Formula & Symmetry & Functional & Result & observed \\
\hline
rhombohedral K3Ce3GeS8 & No. 166 & r2SCAN+rVV10 & current spin polarization 99 % & - \\
Sc4AuCSb & Cmcm & DFT-r2SCAN & unscreened Drude plasma energy 1.54 eV; minimum Drude plasma frequency over polarization directions 1.49 eV; first (lowest) plasmon energy 13.94 eV; solar absorptance of an opaque sample 54 %; fraction of daylight transmitted by a 10-nm-thick film 30 %; width of the hyperbolic region 0.00 eV & - \\
FeN2F2 & C2/m & r2SCAN+rVV10 shifted to the HSE06 gap & refractive index n (λ → ∞) 1.47; high-frequency dielectric constant 2.16; n(589 nm) 1.48; long-wavelength birefringence 0.116; birefringence at 589 nm 0.119; Abbe value 66 & - \\
Rb2Th(SH)2S2 & C2/m & r2SCAN+rVV10 & principal EFG component V_zz at the Rb site 2.03 ×10²¹ V/m²; (V_xx − V_yy)/V_zz at the Rb site 0.96; magnitude of C_Q(Rb) 6.55 MHz; highest zero-field quadrupole resonance frequency of the Rb nuclei 3.74 MHz; principal EFG component V_zz at the Th site -23.1 ×10²¹ V/m²; (V_xx − V_yy)/V_zz at the Th site 0.35 & - \\
monoclinic CaNb2O3(PO4)2 & No. 15 & DFT-r2SCAN & average Ca Bader charge 1.67 e; average Nb Bader charge 2.97 e; average P Bader charge 3.90 e; average O Bader charge -1.40 e & - \\
rhombohedral Rb2CaZn3F12 & No. 166 & DFT-r2SCAN & plasma frequency 1.31 eV; √⟨v_F²⟩ 1.97 ×10⁵ m/s; bulk resistivity × electron mean free path 61.2 ×10⁻¹⁶ Ω m²; lowest plasma frequency ω_p 0.45 eV; maximum Drude plasma frequency 1.58 eV; figure of merit ρλ along the optimal transport axis 43.0 ×10⁻¹⁶ Ω m² & - \\
La3Ni2Cu2Si4 & Immm & DFT-r2SCAN & V/N 19 Å³ per atom & - \\
orthorhombic Na2TlYF8 & No. 47 & DFT-r2SCAN & average Na Bader charge 0.91 e; average Tl Bader charge 1.97 e; average Y Bader charge 2.41 e; average F Bader charge -0.78 e & - \\
monoclinic Rb2ErInBr6 & No. 14 & r2SCAN+rVV10 & 4p-projected electron count per Rb site in the occupied bands 6.0; occupied Rb 4p band centre relative to the VBM -10.16 eV; 5d-projected electron count per Er site in the occupied bands 1.8; 5s-projected electron count per In site in the occupied bands 1.9; occupied In 5s band centre relative to the VBM -2.25 eV; 5p-projected electron count per In site in the occupied bands 0.9 & - \\
Ba14SrIr & Imm2 & DFT-r2SCAN & saturation magnetization 0.001 T; Fermi-level spin polarization 6 % & - \\
normal spinel magnesium gallate & - & DFT-r2SCAN & elastic stiffness C11 253 GPa; elastic stiffness C12 153 GPa; elastic stiffness C44 122 GPa & C11 = 280.18 GPa (spinel, single crystal, 295 K, resonant ultrasound spectroscopy), C12 = 148 GPa (spinel, single crystal, 295 K, resonant ultrasound spectroscopy), C44 = 129.9 GPa (spinel, single crystal, 295 K, resonant ultrasound spectroscopy) \\
rhombohedral TlSrSCl & No. 160 & r2SCAN+rVV10 & ΔE(VB1–VB2) 0.55 eV & - \\
Ir2In2Ga & Ibam & DFT-r2SCAN & formation energy per atom -0.3 eV/atom & - \\
monoclinic NaCuF4 & No. 14 & DFT-r2SCAN & magnitude of C_Q(Cu) 132 MHz; highest zero-field quadrupole resonance frequency of the Cu nuclei 66.0 MHz & - \\
triclinic Ba10CuZn4W5O30 & No. 2 & r2SCAN+U & site-projected magnetic moment of Cu 0.75 Bohr magnetons & - \\
LaIrIn2 & Cmcm & DFT-r2SCAN & rigidity modulus 27.2 GPa; E-modulus 74.0 GPa; Poisson ratio (ν) 0.36; crystallographic density D_x 9.96 g/cc; bulk modulus B 88.9 GPa; universal anisotropy factor A_U 3.3 & - \\
rhombohedral Ca2PdPt3 & No. 166 & DFT-r2SCAN & plasma frequency 4.56 eV; √⟨v_F²⟩ 4.77 ×10⁵ m/s; bulk resistivity × electron mean free path 12.2 ×10⁻¹⁶ Ω m²; lowest plasma frequency ω_p 4.20 eV; maximum Drude plasma frequency 4.73 eV; figure of merit ρλ along the optimal transport axis 11.3 ×10⁻¹⁶ Ω m² & - \\
Nd2O3 & Ia-3 & DFT-r2SCAN & V/N 17 Å³ per atom & volume = 16.97 Å³/atom (diffraction) \\
C20H36NiS8 & P-1 & r2SCAN+rVV10 & rigidity modulus 5.0 GPa; E-modulus 12.8 GPa; Poisson ratio (ν) 0.29; crystallographic density D_x 1.48 g/cc; bulk modulus B 8.8 GPa; universal anisotropy factor A_U 7.8 & - \\
rhombohedral FrYS2 & No. 166 & DFT-HSE06 & calculated min. direct gap 3.51 eV; calculated SOC-corrected band gap 2.93 eV; calculated SOC-corrected minimum direct gap 3.42 eV & - \\
tetragonal NiPdCuGa & No. 119 & DFT-r2SCAN & formation energy per atom -0.3 eV/atom & - \\
SrCo2SbF8 & P-1 & r2SCAN+U & relative change in magnetic moment per unit volumetric strain, (dM/M)/(dV/V) 0.06; bulk modulus B 56.0 GPa & - \\
monoclinic Cs3KAu2Bi2 & No. 6 & DFT-HSE06 & calculated energy gap 1.3 eV & - \\
orthorhombic Mg2HfIr3 & No. 65 & DFT-r2SCAN & abs. cross section per particle volume (small sphere in water, 400–700 nm) 19 μm²/μm³; abs. cross section per particle volume (small sphere in water, 700–1350 nm) 5.7 μm²/μm³ & - \\